crystal; symmetry; case; functional; result; measured
LiNi3; Pmm2; -; PBEsol+DMFT; "largest paramagnetic-state d-shell local moment at long times 0.330 Bohr magnetons; instantaneous d-shell moment (maximum over sites) 1.014 Bohr magnetons; quasiparticle mass renormalisation 2.215"; -
Ga3In3P2Sb4; Cm; -1.5% biaxial strain in the (001) plane; PBEsol; "strain energy per atom 4.645 meV atom⁻¹; average in-plane normal stress (+ tensile, − compressive) -1.738 GPa"; -
NaLi2Ba3SbBi2; Ima2; -; PBEsol; "ρ_calc 5.510 g/cm^3; average nearest-neighbor distance 3.267 Å; lattice parameter a 10.02 Å; b-axis length 14.48 Å; c 8.213 Å"; -
HfCrN; P4/nmm; -; rev-vdW-DF2; density of electronic states g(E) within roughly 0.2 eV on either side of the Fermi level 0.531 states/eV per atom; -
Na2PbSe4Si; I-42m; -; HSE06; "ρ_calc 4.544 g/cm^3; average nearest-neighbor distance 2.525 Å; lattice parameter a 7.630 Å; c 7.496 Å; average Pb-site bond length (18 nearest neighbors) 3.825 Å"; -
NW; P63/mmc; -; r2SCAN; "lattice parameter a 2.817 Å; c 11.79 Å; ρ_calc 16.21 g/cm^3; average nearest-neighbor distance 2.188 Å"; NW (hexagonal, P-6m2): density = 15940 kg/m³
CuGaClBr3; P1; -; PBEsol; "lowest zone-center optical phonon frequency (negative if imaginary) 38.20 cm⁻¹; average high-frequency dielectric constant 3.919; n_∞ (orientational average) 1.980"; -
Ag3La2Pt3; Amm2; -; MACE-MPA-0 (machine-learned potential); incompressibility 73 GPa; -
CsF6LiZr; P-31c; -; PET-MAD-S 1.6+D3(BJ) (machine-learned potential); mean atomic volume 18 Å^3/atom; -
Co2FeNi; I4/mmm; on the lattice of FePt2Ni; PBEsol; M_orb for the most magnetic atomic species 0.064 Bohr magnetons; -
AsCLu3; Cmcm; -; BEEF-vdW; E_form -0.8 eV per atom; -
Se2Si; P-3m1; +1.5% biaxial strain in the (0001) plane; MACE-MPA-0+D3(BJ) (machine-learned potential); mean atomic volume 21 Å^3/atom; unstrained Se2Si (Ibam): volume = 28.28 Å³/atom (diffraction)
Cu2S5Sr2U; C2/m; +1.5% shear strain between [001] and [010]; PBEsol; "maximum local spin moment 1.948 Bohr magnetons; strain energy per atom 0.459 meV atom⁻¹; shearing stress 0.472 GPa"; -
AgAs2CuN4; I-4; -; r2SCAN; "ρ_calc 6.512 g/cm^3; average nearest-neighbor distance 1.912 Å; lattice parameter a 4.839 Å; c 8.218 Å; average As-site bond length (4 nearest neighbors) 1.814 Å"; -
CdPbTe2; P4/mmm; -; optB88-vdW; incompressibility 45 GPa; -
Cu2LiSc3; P4/mmm; -; r2SCAN; mean atomic volume 19 Å^3/atom; -